First-principles data

| crystal | space group | system | method | result | experiment |
|---|---|---|---|---|---|
| CeIr2 | Fd-3m | - | DFT-LDA | heat of formation -0.72 eV atom⁻¹ | - |
| cubic boron antimonide | - | - | BLYP | heat of formation 0.41 eV atom⁻¹ | - |
| LuIr2 | Fd-3m | - | HSE06, corrected for spin-orbit coupling | heat of formation -0.87 eV atom⁻¹ | - |
| inverse Heusler Fe2CoSi | F-43m | - | revTPSS | atomic volume 10.6 Å3/atom | - |
| Heusler Mn2VGa | - | - | DFT (PBE) | Mn spin moment 1.39 μ_B | ordered moment -1.28 μB (for Mn, 295 K, neutron diffraction at room temperature) |
| mixed-valence perovskite CsAuBr3 | - | structure relaxed with r2SCAN+rVV10 | LC-ωPBE | calculated lowest direct bandgap 4.56 eV | band gap 1.6 eV |
| orthorhombic LaInO3 | Pnma | - | PBE+D3 | length of lattice vector a 5.977 Å; b-axis length 8.273 Å; unit cell dimension c 5.736 Å | a = 5.933, b = 8.22, c = 5.712 Å (powder XRD, on the paper's own axes) |
| argyrodite-type Ag7AsS6 | - | - | DFT (r2SCAN) | cohesive energy E_coh 3.04 eV atom⁻¹ | - |